Relaxed structures from a DFT study of interstitial Ag in PbZrO3 (Pbam)

They can include metastable forms and reference structures, such as a clean host or a free molecule. Learned potentials proposed many of the starting structures, and made any amorphous part.

A periodic cell (AgO96Pb32Zr32, charge +3), relaxed in r2SCAN:
161
Lattice="0 11.8259 -8.2202 0 -11.8259 -8.2202 -11.8314 0 -8.2202" pbc="T T T"
O -8.878 -0.057 -22.453
O -10.537 -1.87 -20.55
O -10.201 4.051 -20.553
Pb -10.603 1.433 -20.434
O -8.926 -0.005 -18.691
O -5.844 0.086 -18.732
O -11.826 5.9 -18.657
Zr -10.4 -7.383 -18.493
Zr -10.31 -1.506 -18.487
Zr -7.521 1.455 -18.502
Zr -10.402 4.447 -18.503
O -5.815 2.907 -18.381
O -6.154 -2.773 -18.323
O -11.63 2.799 -18.264
O -8.71 3.094 -18.277
O -11.66 -9.003 -18.238
O -9.088 -3.111 -18.239
Pb -4.59 1.365 -17.168
Pb -10.573 -10.325 -16.514
Pb -7.123 -1.458 -16.479
O -4.705 -1.274 -16.454
O -7.196 1.19 -16.46
Pb -7.654 4.344 -16.468
Pb -10.106 7.41 -16.451
Pb -7.676 -7.445 -16.424
O -10.03 -7.022 -16.433
O -7.699 -4.761 -16.433
Pb -10.112 -4.417 -16.425
O -10.67 -1.154 -16.439
O -1.144 1.092 -16.448
Pb -10.596 1.513 -16.4
O -10.036 4.768 -16.445
O -7.69 7.043 -16.445
O -11.694 -8.952 -14.675
O -8.713 -8.743 -14.636
O -9.104 -3.136 -14.609
O -3.145 -3.137 -14.582
O -6.159 -2.749 -14.572
O -11.629 2.804 -14.617
O -5.784 2.896 -14.558
O -2.928 2.913 -14.607
O -8.677 3.103 -14.627
O -9.095 8.702 -14.648
Zr -7.526 -10.384 -14.382
Zr -10.395 -7.37 -14.373
Zr -4.499 -7.351 -14.373
Zr -7.358 -4.444 -14.385
Zr -4.411 -1.607 -14.393
Zr -10.291 -1.487 -14.388
Zr -7.504 1.464 -14.375
Ag -4.366 1.487 -14.401
Zr -1.333 1.466 -14.374
Zr -10.4 4.44 -14.384
Zr -4.489 4.576 -14.351
Zr -7.379 7.392 -14.391
Zr -10.318 10.318 -14.392
O -8.86 -0.033 -14.266
O -2.975 0.019 -14.283
O -11.756 -5.856 -14.24
O -5.877 -5.852 -14.224
O -5.81 0.101 -14.151
O -11.822 5.895 -14.249
O -5.908 5.967 -14.226
O -8.833 -5.933 -13.989
O -2.939 -5.928 -14.011
O -11.825 -0.004 -14.011
O 0.001 -0.024 -13.997
O -2.882 5.831 -14.049
O -8.865 5.902 -13.987
Pb -4.815 -10.297 -12.488
Pb -1.786 -7.398 -12.368
Pb -10.05 -4.441 -12.358
Pb -10.656 1.46 -12.369
Pb -7.101 10.263 -12.406
O -7.278 -10.054 -12.344
O -4.256 -7.714 -12.337
Pb -7.709 -7.414 -12.32
Pb -4.112 -4.492 -12.314
O -1.6 -4.106 -12.324
O -7.562 -4.019 -12.329
O -10.514 -1.851 -12.331
O -4.624 -1.804 -12.326
Pb -1.138 -1.549 -12.286
O -7.367 1.778 -12.313
O -1.313 1.827 -12.323
O -10.193 4.061 -12.324
O -4.281 4.146 -12.311
Pb -7.723 4.399 -12.332
Pb -10.051 7.347 -12.329
Pb -4.086 7.448 -12.325
O -7.591 7.801 -12.332
O -4.622 9.994 -12.339
Pb -7.067 -1.571 -12.212
Pb -1.793 4.43 -12.218
Pb -4.545 1.554 -11.613
O -8.852 -5.93 -10.67
O -0.008 -0.019 -10.657
O -8.866 5.904 -10.665
O -2.916 -5.958 -10.63
O -2.924 5.873 -10.598
O -5.875 -5.845 -10.464
O -5.92 0.008 -10.517
O -0.001 -5.932 -10.366
O -8.91 -0.015 -10.355
O -2.996 0.019 -10.393
O -5.908 5.971 -10.401
Zr -4.51 -7.34 -10.295
Zr -7.366 -4.456 -10.273
Zr -1.413 -4.462 -10.275
Zr -10.324 -1.499 -10.271
Zr -4.379 -1.521 -10.255
Zr -7.516 1.451 -10.286
Zr -1.476 1.452 -10.251
Zr -4.513 4.529 -10.264
Zr -7.376 7.397 -10.271
Zr -1.401 7.368 -10.272
Zr -4.386 10.272 -10.302
O -3.167 -3.14 -10.059
O -6.169 -2.764 -10.113
O -0.231 -2.798 -10.054
O -2.81 3.038 -10.101
O -3.175 8.656 -10.111
O -2.833 -8.8 -10.015
O -9.082 -3.109 -10.027
O -5.714 2.817 -10.043
O -8.704 3.091 -9.986
O -0.209 9.009 -10.021
Pb -1.784 -7.399 -8.312
O -4.152 -7.025 -8.218
O -1.798 -4.794 -8.217
Pb -4.179 -4.391 -8.215
Pb -7.155 -1.495 -8.223
Pb -1.216 -1.515 -8.197
O -4.73 -1.24 -8.213
O -10.688 -1.131 -8.218
O -1.161 1.13 -8.21
O -7.127 1.173 -8.201
Pb -1.758 4.372 -8.212
O -4.135 4.787 -8.211
O -1.791 7.044 -8.218
Pb -4.165 7.386 -8.231
Pb -1.229 10.313 -8.227
Pb -4.762 1.476 -8.072
O -0.225 -2.796 -6.388
O -2.776 3.088 -6.408
O -0.208 9.003 -6.406
O -3.186 -3.157 -6.35
O -6.174 -2.767 -6.334
O -5.731 2.821 -6.324
Zr -1.402 -4.464 -6.162
Zr -4.377 -1.485 -6.172
Zr -1.534 1.463 -6.159
Zr -1.403 7.358 -6.162
O -2.956 -0.012 -6.037
O -5.88 0.038 -5.878
Pb -1.139 -1.49 -4.159
O -1.626 -4.122 -4.111
O -1.325 1.832 -4.116
O -0.004 -0.01 -2.451
O -2.985 0.002 -2.132
Zr -1.485 1.446 -2.077

A periodic cell (AgO96Pb32Zr32, charge -1), relaxed in r2SCAN:
161
Lattice="0 11.8259 -8.2202 0 -11.8259 -8.2202 -11.8314 0 -8.2202" pbc="T T T"
O -8.891 0.06 -22.548
O -10.146 -1.716 -20.552
Pb -10.7 1.415 -20.583
O -10.197 4.076 -20.55
O -5.924 0.005 -18.869
O -11.824 0 -18.817
O -11.806 -5.903 -18.623
O -8.851 0.021 -18.553
O -11.821 5.933 -18.647
Zr -10.392 -7.378 -18.492
Zr -10.252 -1.433 -18.478
Zr -7.426 1.499 -18.48
Zr -10.408 4.451 -18.501
O -5.754 2.857 -18.397
O -6.108 -2.813 -18.252
O -9.056 -3.092 -18.195
O -11.65 2.843 -18.23
O -8.688 3.115 -18.247
Pb -10.551 -10.321 -16.456
Pb -7.649 4.393 -16.459
Pb -7.649 -7.433 -16.422
O -10.036 -7.039 -16.439
O -7.698 -4.809 -16.439
Pb -10.088 -4.369 -16.432
Pb -7.12 -1.518 -16.43
O -10.659 -1.12 -16.425
O -4.782 -1.129 -16.441
O -7.088 1.202 -16.432
Pb -4.578 1.402 -16.377
Pb -10.556 1.516 -16.423
O -10.033 4.788 -16.439
O -7.695 7.015 -16.441
Pb -10.087 7.45 -16.443
O -3.061 0.176 -14.805
O -6.065 -2.874 -14.737
O -9.033 8.755 -14.701
O -11.619 -9.008 -14.618
O -8.668 -8.691 -14.619
O -9.037 -3.064 -14.63
O -3.129 -3.043 -14.599
O -11.596 2.812 -14.566
O -2.722 3.143 -14.632
O -8.642 3.151 -14.632
Zr -1.494 1.488 -14.463
O -5.687 2.795 -14.509
Zr -7.425 -10.33 -14.401
Zr -10.407 -7.367 -14.381
Zr -4.491 -7.392 -14.392
Zr -7.331 -4.442 -14.382
Zr -10.322 -1.471 -14.383
Zr -7.479 1.457 -14.416
Zr -10.392 4.454 -14.387
Zr -4.484 4.48 -14.413
Zr -7.337 7.395 -14.389
Zr -10.251 10.387 -14.401
Zr -4.417 -1.456 -14.314
O -8.981 0.088 -14.281
O -11.824 5.905 -14.256
O -5.897 -5.898 -14.211
O -5.927 5.914 -14.239
O -2.93 -5.93 -14.081
O -0.005 -0.005 -14.062
O -8.879 -5.899 -14.001
O -6.014 -0.065 -14.04
O -2.972 5.943 -14.006
O -8.886 5.955 -13.974
Pb -4.793 -10.31 -12.339
O -7.315 -10.032 -12.328
O -4.198 -7.71 -12.33
Pb -7.719 -7.423 -12.341
Pb -1.798 -7.362 -12.337
Pb -4.191 -4.484 -12.32
Pb -10.018 -4.445 -12.317
O -1.651 -4.179 -12.328
O -7.543 -4.066 -12.329
O -4.972 -2.137 -12.33
Pb -0.938 -1.866 -12.322
O -10.513 -1.842 -12.328
Pb -7.165 -1.455 -12.32
Ag -2.927 -0.068 -12.336
Pb -10.639 1.486 -12.333
O -7.369 1.809 -12.33
Pb -4.978 1.779 -12.328
O -1.347 1.818 -12.332
O -10.156 4.088 -12.33
O -4.243 4.138 -12.331
Pb -7.723 4.446 -12.338
Pb -1.804 4.43 -12.349
Pb -9.993 7.39 -12.312
Pb -4.115 7.377 -12.318
O -7.559 7.79 -12.329
O -4.559 10.012 -12.329
Pb -7.12 10.398 -12.311
O -8.868 -5.909 -10.654
O -8.875 5.944 -10.686
O -2.959 5.932 -10.652
O -2.916 -5.943 -10.575
O -6.005 -0.057 -10.619
O -5.878 -5.88 -10.452
O -8.969 0.076 -10.377
O -5.912 5.927 -10.42
Zr -1.517 -10.348 -10.295
Zr -4.491 -7.394 -10.271
Zr -7.33 -4.446 -10.274
Zr -10.321 -1.468 -10.275
Zr -4.407 -1.448 -10.348
Zr -7.334 7.391 -10.267
Zr -1.422 7.393 -10.278
Zr -4.387 10.374 -10.28
Zr -1.427 -4.488 -10.245
Zr -7.477 1.461 -10.24
Zr -1.489 1.484 -10.207
O -5.697 2.802 -10.158
Zr -4.479 4.475 -10.246
O -3.145 -3.056 -10.067
O -0.166 -2.836 -10.06
O -11.607 2.82 -10.099
O -2.766 -8.737 -9.997
O -9.052 -3.077 -10.035
O -8.654 3.141 -10.021
O -2.742 3.121 -10.014
O -3.153 8.749 -10.014
O -0.195 9.018 -10.038
O -6.079 -2.861 -9.931
O -3.049 0.165 -9.82
O -1.069 -10.634 -8.266
Pb -1.742 -7.418 -8.25
Pb -1.244 -1.483 -8.262
Pb -4.558 1.392 -8.284
O -4.151 -7.042 -8.219
O -1.774 -4.751 -8.212
Pb -4.196 -4.317 -8.243
Pb -7.113 -1.522 -8.227
O -10.662 -1.11 -8.235
O -4.782 -1.129 -8.218
O -7.095 1.209 -8.225
O -1.065 1.178 -8.172
Pb -1.737 4.399 -8.206
O -4.155 4.786 -8.219
O -1.773 7.079 -8.226
Pb -4.194 7.503 -8.189
Pb -1.24 10.329 -8.172
O -3.139 -3.064 -6.432
O -6.088 -2.83 -6.418
O -0.18 -2.82 -6.396
O -2.754 3.099 -6.441
O -0.15 8.979 -6.391
Zr -1.423 -4.427 -6.159
Zr -4.391 -1.456 -6.156
O -5.745 2.848 -6.248
Zr -1.428 7.338 -6.191
O -2.985 0.042 -6.099
Zr -1.517 1.475 -6.146
O -0.013 -5.913 -6.01
O -5.938 -0.005 -5.79
O -0.033 -0.017 -5.745
O -1.646 -4.064 -4.108
Pb -1.158 -1.46 -4.101
O -1.373 1.864 -4.111
O -0.025 -0.009 -2.474
O -2.967 0.026 -2.129

A periodic cell (AgO96Pb32Zr32, charge -3), relaxed in r2SCAN:
161
Lattice="0 11.8259 -8.2202 0 -11.8259 -8.2202 -11.8314 0 -8.2202" pbc="T T T"
Zr -10.382 -1.449 -22.483
O -8.877 0.01 -22.531
Pb -9.771 1.665 -20.576
O -10.224 4.079 -20.553
O -9.751 -1.996 -20.548
O -5.838 0.036 -18.79
Zr -10.353 -1.464 -18.609
O -8.876 0.029 -18.58
Zr -7.362 1.478 -18.552
Zr -10.378 -7.353 -18.467
Zr -10.428 4.46 -18.498
O -9.053 -3.126 -18.264
O -6.133 -2.805 -18.301
O -8.656 3.105 -18.285
O -11.684 2.871 -18.247
O -5.725 2.854 -18.134
Pb -7.146 -1.481 -16.465
O -7.087 1.15 -16.463
Pb -10.626 1.467 -16.473
Pb -7.662 4.358 -16.478
O -10.059 4.721 -16.452
O -7.724 7.089 -16.453
Pb -10.619 -10.355 -16.424
Pb -7.655 -7.464 -16.409
O -10.064 -7.1 -16.44
O -7.71 -4.748 -16.425
Pb -10.122 -4.131 -16.445
O -10.447 -1.66 -16.447
O -4.742 -1.182 -16.422
Pb -4.688 1.463 -16.427
Pb -10.124 7.68 -16.442
O -10.46 10.135 -16.425
O -0.01 0.035 -14.976
O -6.118 -2.831 -14.687
O -11.824 0.005 -14.659
O -11.663 -8.959 -14.616
O -8.654 -8.71 -14.622
O -3.204 -3.162 -14.648
O -5.693 2.792 -14.593
O -8.645 3.104 -14.639
O -9.108 8.661 -14.584
O -9.069 -3.11 -14.458
O -11.606 2.818 -14.48
O -2.75 3.152 -14.535
Zr -10.419 -7.357 -14.39
Zr -4.496 -7.394 -14.382
Zr -7.338 -4.43 -14.389
O -0.242 -2.822 -14.445
Zr -4.41 -1.491 -14.359
Zr -10.291 -1.43 -14.384
Zr -7.431 1.469 -14.398
Zr -1.506 1.477 -14.381
Zr -10.376 4.457 -14.421
Zr -4.482 4.456 -14.401
Zr -7.367 7.363 -14.414
Zr -7.374 -10.34 -14.315
O -8.869 0.013 -14.348
O -2.928 -0.038 -14.335
O -11.81 5.896 -14.26
O -5.913 5.92 -14.287
O -5.918 -5.911 -14.237
O -5.934 -0.017 -14.069
O -8.871 -5.91 -13.957
O -2.968 -5.917 -13.987
O -8.835 5.878 -13.98
O -2.987 5.927 -13.977
Pb -1.838 -1.793 -12.426
Pb -10.034 7.435 -12.363
Pb -4.599 -10.404 -12.328
O -6.776 -9.896 -12.324
O -4.414 -7.712 -12.326
Pb -1.83 -7.432 -12.312
Pb -7.642 -7.277 -12.321
Pb -4.168 -4.535 -12.333
Pb -10.011 -4.434 -12.332
O -1.596 -4.19 -12.334
O -7.442 -4.094 -12.329
O -4.889 -1.872 -12.324
O -10.62 -1.521 -12.328
Pb -7.137 -1.449 -12.342
Ag -0.005 0.098 -12.28
Pb -4.733 1.587 -12.312
Pb -10.612 1.715 -12.31
O -7.295 1.791 -12.33
O -1.723 1.818 -12.326
O -10.128 4.024 -12.335
O -4.346 4.067 -12.331
Pb -1.809 4.343 -12.331
Pb -7.691 4.449 -12.316
Pb -4.149 7.377 -12.34
O -7.502 7.74 -12.332
O -4.464 10.019 -12.331
Pb -7.213 10.167 -12.34
O -8.876 -5.91 -10.702
O -2.985 -5.9 -10.666
O -8.853 5.896 -10.686
O -2.999 5.933 -10.688
O -5.966 -0.03 -10.592
O -0.015 5.91 -10.488
O -0.016 -5.964 -10.422
O -5.936 -5.926 -10.417
O -2.976 -0.015 -10.362
O -5.937 5.896 -10.389
O -2.752 -8.7 -10.28
Zr -4.497 -7.392 -10.271
Zr -1.407 -4.492 -10.267
Zr -7.34 -4.428 -10.273
Zr -4.427 -1.48 -10.29
Zr -10.297 -1.439 -10.269
O -8.903 0.037 -10.304
Zr -7.438 1.467 -10.257
Zr -1.545 1.484 -10.265
Zr -4.487 4.46 -10.259
Zr -1.45 7.34 -10.269
O -0.221 8.992 -10.267
Zr -4.386 10.343 -10.28
O -9.063 -3.105 -10.204
O -0.159 -2.873 -10.163
O -11.581 2.801 -10.21
Zr -7.366 7.368 -10.25
O -3.158 -3.107 -10.07
O -5.681 2.775 -10.078
O -2.755 3.162 -10.124
O -6.104 -2.848 -9.955
O -8.631 3.123 -10.043
O -3.18 8.698 -10.02
O -0.02 0.03 -9.727
O -1.508 -10.136 -8.252
Pb -4.154 -4.363 -8.253
Pb -1.709 -7.669 -8.233
O -4.098 -7.117 -8.225
O -1.746 -4.721 -8.217
Pb -7.156 -1.477 -8.193
Pb -1.12 -1.478 -8.224
O -4.752 -1.177 -8.234
O -7.098 1.156 -8.194
Pb -4.701 1.476 -8.208
O -1.534 1.664 -8.188
Pb -1.711 4.152 -8.193
O -4.107 4.698 -8.213
O -1.738 7.083 -8.236
Pb -4.175 7.463 -8.223
Pb -1.137 10.36 -8.232
O -5.739 2.864 -6.516
O -3.201 -3.14 -6.423
O -6.167 -2.779 -6.349
Zr -1.45 -4.483 -6.181
O -0.227 -2.825 -6.183
Zr -4.387 -1.481 -6.158
Zr -1.527 1.422 -6.153
O -2.768 3.107 -6.16
Zr -1.422 7.311 -6.194
O -2.918 -0.058 -6.098
O -0.008 -5.906 -5.969
O -5.832 0.049 -5.871
O -1.739 -4.029 -4.116
Pb -1.203 -1.725 -4.113
O -1.157 1.571 -4.107
O -2.927 -0.042 -2.109
Zr -1.529 1.426 -2.059
O -0.004 -0.004 -1.779

A periodic cell (AgO96Pb32Zr32, charge -2, atomic moments summing to 0.6 μB), relaxed in r2SCAN with forces of up to 0.12 eV/Å left:
161
Lattice="0 11.8259 -8.2202 0 -11.8259 -8.2202 -11.8314 0 -8.2202" pbc="T T T"
Zr -10.363 -1.457 -22.48
O -8.886 0.022 -22.513
Pb -9.823 1.796 -20.573
O -10.259 4.136 -20.551
O -9.752 -2.011 -20.548
O -5.874 0.004 -18.816
Zr -10.347 -1.471 -18.614
O -8.888 0.029 -18.589
Zr -10.377 -7.362 -18.471
Zr -7.375 1.453 -18.492
Zr -10.431 4.48 -18.486
O -9.059 -3.134 -18.259
O -6.125 -2.818 -18.289
O -11.645 2.842 -18.293
O -8.665 3.084 -18.307
O -5.708 2.811 -18.19
O -10.48 -1.693 -16.458
Pb -7.141 -1.503 -16.456
Pb -10.633 1.467 -16.49
Pb -7.665 4.382 -16.469
O -7.72 7.077 -16.457
Pb -10.627 -10.359 -16.403
Pb -7.663 -7.44 -16.413
O -10.052 -7.112 -16.438
O -7.717 -4.76 -16.423
Pb -10.116 -4.155 -16.435
O -4.749 -1.169 -16.431
O -7.069 1.141 -16.446
Pb -4.665 1.483 -16.414
O -10.049 4.714 -16.447
Pb -10.115 7.665 -16.445
O -10.485 10.115 -16.416
O -0.014 0.028 -14.957
O -6.101 -2.839 -14.672
O -11.632 -8.991 -14.569
O -8.669 -8.743 -14.585
O -3.167 -3.118 -14.603
O -5.683 2.779 -14.585
O -8.638 3.104 -14.638
O -9.09 8.671 -14.599
O -9.066 -3.117 -14.471
O -11.594 2.805 -14.472
O -2.738 3.158 -14.52
Zr -4.497 -7.402 -14.387
Zr -10.425 -7.342 -14.397
Zr -7.333 -4.439 -14.391
O -0.239 -2.816 -14.351
Zr -4.397 -1.467 -14.388
Zr -10.289 -1.436 -14.387
O -8.865 0.005 -14.355
Zr -7.43 1.467 -14.385
Zr -1.513 1.482 -14.387
Zr -10.373 4.452 -14.413
Zr -4.483 4.457 -14.395
Zr -7.364 7.366 -14.409
O -2.93 -0.028 -14.318
O -11.815 5.884 -14.264
O -5.928 5.9 -14.301
O -5.934 -5.935 -14.234
O -8.867 -5.921 -13.966
O -2.987 -5.904 -14.027
O -5.936 -0.03 -14.049
O -8.839 5.88 -13.98
O -2.998 5.935 -13.99
Pb -1.728 -1.893 -12.384
Pb -10.042 7.435 -12.352
Pb -4.708 -10.398 -12.326
O -6.979 -9.986 -12.329
O -4.412 -7.685 -12.328
Pb -1.831 -7.456 -12.32
Pb -7.621 -7.274 -12.321
Pb -4.163 -4.552 -12.339
Pb -10.001 -4.432 -12.332
O -1.636 -4.245 -12.332
O -7.456 -4.119 -12.33
O -4.751 -1.848 -12.331
O -10.599 -1.522 -12.328
Pb -7.071 -1.461 -12.341
Ag -0.006 0.103 -12.292
Pb -4.715 1.573 -12.311
Pb -10.608 1.706 -12.316
O -7.274 1.786 -12.33
O -1.66 1.811 -12.325
O -10.121 4.032 -12.332
O -4.34 4.069 -12.329
Pb -1.799 4.336 -12.332
Pb -7.677 4.468 -12.319
Pb -4.156 7.37 -12.337
O -7.497 7.733 -12.331
O -4.464 10.005 -12.332
Pb -7.225 10.202 -12.337
O -8.871 -5.918 -10.694
O -8.853 5.892 -10.685
O -3.008 5.943 -10.672
O -3 -5.893 -10.632
O -5.956 -0.042 -10.616
O -0.027 5.907 -10.458
O -0.008 -5.964 -10.407
O -5.95 -5.95 -10.422
O -5.949 5.881 -10.362
O -2.737 -8.687 -10.289
Zr -4.496 -7.398 -10.271
Zr -1.409 -4.514 -10.255
Zr -7.334 -4.438 -10.271
O -0.197 -2.841 -10.279
Zr -4.399 -1.469 -10.277
Zr -10.293 -1.442 -10.269
O -8.893 0.027 -10.301
O -2.974 0.008 -10.342
Zr -7.434 1.464 -10.273
Zr -1.538 1.493 -10.259
Zr -4.484 4.461 -10.262
Zr -1.451 7.348 -10.272
Zr -7.365 7.37 -10.253
O -0.216 8.995 -10.278
Zr -4.388 10.346 -10.288
O -9.057 -3.11 -10.192
O -11.577 2.792 -10.205
O -3.144 -3.094 -10.065
O -5.666 2.76 -10.092
O -2.739 3.173 -10.134
O -6.087 -2.852 -9.98
O -8.623 3.119 -10.037
O -3.179 8.708 -10.005
O -0.022 0.027 -9.738
O -1.503 -10.123 -8.25
Pb -4.151 -4.362 -8.253
Pb -1.714 -7.655 -8.239
O -4.104 -7.161 -8.226
O -1.737 -4.71 -8.217
Pb -7.138 -1.508 -8.21
Pb -1.114 -1.469 -8.234
O -4.754 -1.163 -8.231
O -7.071 1.143 -8.216
Pb -4.662 1.474 -8.24
O -1.516 1.691 -8.185
Pb -1.712 4.17 -8.188
O -4.109 4.667 -8.212
O -1.735 7.113 -8.228
Pb -4.158 7.468 -8.202
Pb -1.123 10.366 -8.218
O -5.718 2.819 -6.469
O -3.19 -3.126 -6.439
O -6.144 -2.803 -6.369
O -0.003 -0.007 -6.441
Zr -1.451 -4.479 -6.175
O -0.222 -2.825 -6.168
Zr -4.387 -1.479 -6.154
Zr -1.529 1.422 -6.152
Zr -7.373 1.457 -6.168
O -2.748 3.128 -6.151
Zr -1.415 7.298 -6.194
O -2.945 -0.029 -6.097
O -0.02 -5.914 -5.988
O -5.867 0.013 -5.846
O -1.756 -4.035 -4.113
Pb -1.194 -1.723 -4.112
O -1.164 1.587 -4.107
O -2.954 -0.017 -2.118
Zr -1.531 1.425 -2.06
O -0.012 -0.014 -1.775

A periodic cell (AgO96Pb32Zr32, atomic moments summing to 0.7 μB), relaxed in r2SCAN:
161
Lattice="0 11.8259 -8.2202 0 -11.8259 -8.2202 -11.8314 0 -8.2202" pbc="T T T"
O -8.851 0.012 -22.506
O -11.806 0.005 -22.281
O -10.271 -1.759 -20.552
Pb -10.688 1.39 -20.56
O -10.203 4.063 -20.551
O -5.916 -0.004 -18.891
O -11.799 0.008 -18.821
O -11.826 5.917 -18.651
O -11.824 -5.928 -18.624
O -8.838 0 -18.597
Zr -10.397 -7.39 -18.496
Zr -10.249 -1.443 -18.466
Zr -7.424 1.487 -18.494
Zr -10.402 4.448 -18.505
O -6.106 -2.824 -18.252
O -5.725 2.819 -18.322
O -8.682 3.101 -18.256
O -9.054 -3.103 -18.213
O -11.649 2.84 -18.211
Pb -10.568 -10.307 -16.471
Pb -7.147 -1.53 -16.459
O -4.787 -1.131 -16.458
Pb -7.656 4.385 -16.458
Pb -7.653 -7.439 -16.43
O -10.037 -7.042 -16.44
O -7.702 -4.808 -16.442
Pb -10.085 -4.389 -16.429
O -10.657 -1.151 -16.429
O -7.078 1.175 -16.441
Pb -4.619 1.438 -16.383
Pb -10.565 1.517 -16.416
O -10.036 4.784 -16.442
O -7.701 7.016 -16.441
Pb -10.087 7.434 -16.449
O -11.637 -8.998 -14.66
O -6.077 -2.87 -14.728
O -3.031 0.095 -14.673
O -9.043 8.732 -14.677
O -8.675 -8.716 -14.624
O -9.047 -3.088 -14.624
O -3.139 -3.069 -14.624
O -0.17 -2.841 -14.569
O -11.607 2.801 -14.599
O -8.662 3.118 -14.642
O -2.732 3.116 -14.631
Zr -1.479 1.485 -14.451
O -5.696 2.792 -14.519
Zr -7.424 -10.338 -14.391
Zr -10.404 -7.377 -14.378
Zr -4.491 -7.4 -14.389
Zr -7.335 -4.458 -14.383
Zr -10.317 -1.484 -14.38
Zr -4.436 -1.489 -14.392
Zr -7.483 1.442 -14.421
Zr -10.399 4.438 -14.388
Zr -4.477 4.471 -14.415
Zr -7.335 7.382 -14.388
Zr -10.25 10.377 -14.416
O -8.951 0.048 -14.27
O -5.907 -5.919 -14.227
O -5.915 5.911 -14.249
O -8.875 -5.913 -14.006
O -2.951 -5.924 -14.044
O -5.999 -0.06 -14.05
O -8.878 5.924 -13.99
O -2.963 5.922 -14.006
Pb -4.771 -10.343 -12.339
O -7.27 -9.999 -12.332
O -4.237 -7.733 -12.332
Pb -7.712 -7.404 -12.334
Pb -1.794 -7.382 -12.337
Pb -10.022 -4.453 -12.328
Pb -4.151 -4.476 -12.322
O -1.642 -4.168 -12.33
O -7.523 -4.076 -12.331
O -4.818 -1.996 -12.331
O -10.512 -1.86 -12.33
Pb -0.921 -1.869 -12.33
Pb -7.117 -1.441 -12.326
Ag -2.923 -0.077 -12.329
Pb -10.649 1.46 -12.333
O -7.336 1.803 -12.332
Pb -4.974 1.778 -12.333
O -1.323 1.823 -12.331
O -10.173 4.077 -12.332
O -4.262 4.115 -12.332
Pb -1.791 4.438 -12.346
Pb -7.731 4.453 -12.337
Pb -9.994 7.37 -12.323
Pb -4.117 7.369 -12.326
O -7.557 7.758 -12.33
O -4.565 9.987 -12.331
Pb -7.106 10.388 -12.328
O -8.869 -5.915 -10.656
O -8.872 5.919 -10.672
O -2.955 5.915 -10.656
O -2.944 -5.93 -10.618
O -5.992 -0.055 -10.614
O -5.898 -5.911 -10.437
O -8.941 0.038 -10.393
O -5.907 5.917 -10.413
Zr -1.524 -10.362 -10.294
Zr -4.49 -7.402 -10.276
Zr -7.333 -4.46 -10.278
Zr -10.316 -1.483 -10.28
Zr -4.435 -1.488 -10.268
Zr -7.332 7.38 -10.272
Zr -1.418 7.385 -10.283
Zr -4.385 10.359 -10.288
Zr -1.431 -4.496 -10.245
Zr -7.482 1.446 -10.241
Zr -1.475 1.486 -10.213
Zr -4.474 4.47 -10.249
O -0.176 -2.837 -10.095
O -11.615 2.808 -10.065
O -5.7 2.796 -10.146
O -2.755 -8.735 -10.018
O -9.054 -3.096 -10.039
O -3.148 -3.079 -10.044
O -3.025 0.09 -9.982
O -8.671 3.11 -10.015
O -2.744 3.103 -10.019
O -3.154 8.73 -10.02
O -0.198 9.011 -10.043
O -6.086 -2.863 -9.938
O -1.1 -10.673 -8.259
Pb -1.237 -1.503 -8.265
Pb -4.613 1.437 -8.282
Pb -1.727 -7.444 -8.24
O -4.14 -7.056 -8.223
O -1.775 -4.774 -8.212
Pb -4.189 -4.371 -8.223
Pb -7.145 -1.533 -8.2
O -10.657 -1.147 -8.233
O -4.787 -1.132 -8.204
O -1.097 1.148 -8.182
O -7.08 1.174 -8.221
Pb -1.724 4.382 -8.205
O -4.141 4.773 -8.219
O -1.775 7.053 -8.229
Pb -4.191 7.456 -8.218
Pb -1.237 10.317 -8.178
O -3.147 -3.089 -6.426
O -6.099 -2.83 -6.411
O -0.191 -2.822 -6.401
O -2.748 3.098 -6.423
O -5.717 2.812 -6.336
Zr -1.419 -4.439 -6.158
Zr -4.385 -1.469 -6.154
Zr -1.433 7.331 -6.195
O -2.975 0.019 -6.073
Zr -1.522 1.462 -6.149
O -0.006 -5.919 -6.009
O -0.001 5.891 -6.039
O -5.923 -0.008 -5.771
O -0.02 -0.018 -5.755
O -1.642 -4.077 -4.11
Pb -1.158 -1.476 -4.103
O -1.346 1.85 -4.111
O -0.014 -0.014 -2.465
O -2.965 0.01 -2.151
